First-principles data

DFT (PBEsol) predicts that BiCu₃S₃ (P2₁2₁2₁) (remark: it relaxed far from the starting structure) has a lattice constant a of 6.312 Å, a cell length b of 7.452 Å and a unit-cell parameter c of 10.472 Å. As measured, BiCu3S3 (P212121) has a = 6.706 Å (300 K, powder XRD, on the paper's own axes).

optB86b-vdW gives δ-cesium lead triiodide a lattice constant a of 10.426 Å, a cell length b of 4.791 Å and a unit-cell parameter c of 17.739 Å. In experiments on it, a = 10.45, b = 4.796, c = 17.76 Å (295 K, diffraction, on the paper's own axes).

DFT (PBE) gives Cs2SnI6 (Fm-3m) a lattice constant a of 12.044 Å. In the lab, Cs2SnI6 (Fm-3m) shows a = 11.628 Å (cubic, powder, 298 K, XRD Rietveld refinement).

vdW-DF2 predicts that SiB6 (Pm-3m) has a lattice constant a of 4.175 Å. In the lab, it shows a = 4.13 Å (diffraction).